Calculated properties

Within rVV10, ScZn3AlO6 (R3m) (remark: doubtful: it includes the strain energy of another functional's geometry) is found to have a ΔEf of -2.44 eV/atom. LiNb3O8 (P2_1/c, no. 14) was studied in r²SCAN, where its volume per atom equals 11.5 Å³/atom. In the lab, it shows a volume of 11.40 Å³/atom (diffraction). Within MACE-MPA-0 (machine-learned potential), Fe3Co3Pt4 (P3m1, no. 156) is found to have a modulus of rigidity (Hill average) of 56.47 GPa, a VRH Young's modulus of 154.8 GPa, a single-crystal elastic constant C11 of 328.3 GPa, a single-crystal elastic constant C12 of 172.3 GPa, a single-crystal elastic constant C13 of 122.5 GPa and a single-crystal elastic constant C33 of 315.1 GPa. Within PBEsol+DMFT, NiAgCu6 (Pmm2, no. 25) is found to have a max. long-lived d moment (PM state) of 0.176 μ_B, a largest instantaneous d-shell magnetic moment of 0.981 μ_B and a quasi-particle mass in units of the bare band mass of 1.311. Within r²SCAN, Cr2Rh2CoNi (Pm) is found to have a volume per atom of 11.7 Å³/atom. C14H14N4O4 (P-1, no. 2) (at p = 2 GPa) was studied in r²SCAN+rVV10, where its volume per atom equals 8.2 Å³/atom. Experimentally, C14H14N4O4 (P-1) at ambient pressure has a volume of 9.93 Å³/atom (298 K, diffraction). W6PtRh (P4/mmm) was studied in r²SCAN, where its ΔEf equals 0.10 eV/atom. Cs3K3Bi2 (P3m1) was studied in r²SCAN-L (remark: doubtful: it includes the strain energy of another functional's geometry), where its ΔEf equals -0.46 eV/atom. ordered Hf0.5Zr0.5SnO4 (Pm, no. 6) was studied in r²SCAN (remark: doubtful), where its hole effective mass mh* harmonically averaged over directions equals 4.870 m_0. Within PET-OMAD-S (machine-learned potential), famatinite (Cu3SbS4) (uniaxial strain ε = +1% along [001]) is found to have a ΔE vs. the undeformed cell of 0.216 meV per atom and a uniaxial stress σ (positive in tension) of 0.374 GPa. Tl2YBiS4 (Imma, no. 74) was studied in PBEsol, where its volume per atom equals 24.9 Å³/atom. Within optB88-vdW, V2Mn3CoSn2 (R3m) is found to have a volume per atom of 13.4 Å³/atom. Within HSE06, chalcopyrite CuInS2 (I-42d, no. 122) (uniaxial strain ε = +2% along [100]) is found to have a calculated energy gap of 1.18 eV. When unstrained CuInS2 (chalcopyrite, I-42d) is measured, the band gap is 1.55 eV (direct). Ge2SnS2Te (P-3m1) was studied in TASK (remark: doubtful), where its hole effective mass mh* harmonically averaged over directions equals 0.038 m_0. Within PBEsol, V6WSi (Pm-3, no. 200) (remark: without LO-TO splitting) is found to have a top zone-centre optical mode of 325 1/cm. Within PBEsol, ZrS2 (Pca2_1, no. 29) (remark: without LO-TO splitting) is found to have a top zone-centre optical mode of 377 1/cm. In the lab, ZrS2 (1T trigonal (phase I), P-3m1) shows a highest zone-centre phonon of 332.7 cm⁻¹ (powder, Raman scattering). Within r²SCANh, Xe (P6_3/mmc, no. 194) is found to have a calculated smallest valence-to-conduction band gap at the same k-point of 7.539 eV. Measurements on Xe (Fm-3m) find a band gap of 9.3 eV (exciton series limit in absorption and reflection). ordered PbS0.4Se0.2Te0.4 (I4mm, no. 107) (+2% isotropic strain within the (110) plane) was studied in PBEsol, where its electron effective mass m* equals 0.40 m_0. Within r²SCAN, VNb5Sn2 (P-4m2, no. 115) is found to have a mass density of 8.631 g/cm3. Within MACE-MPA-0 (machine-learned potential), CuRhAl12 (R-3, no. 148) is found to have a bulk modulus of 97 GPa. Within mTASK, ordered W0.75Mo0.25O3 (I4mm, no. 107) (at p = 3 GPa) (remark: doubtful) is found to have an electron effective mass m* of 0.28 m_0. Within PBEsol, Hf2ZrSiC4 (P3m1, no. 156) (ordered, space group P3m1, 20% unlike pairs) is found to have a volume per atom of 14.4 Å³/atom. HfVSe4 (P2_1/m, no. 11) (ferromagnetic order) was studied in rev-vdW-DF2, where its unit-cell edge length a equals 8.626 angstrom, its lattice parameter b equals 3.560 angstrom, its length of lattice vector c equals 8.772 angstrom, its mass density equals 6.722 g/cm3, its mean NN distance equals 2.550 angstrom and its lattice parameter β (conventional cell) equals 90.08 degrees. Within rev-vdW-DF2, RuS4 (C2/c, no. 15) is found to have a DOS within ~0.4 eV of EF of 0.673 states/eV per atom.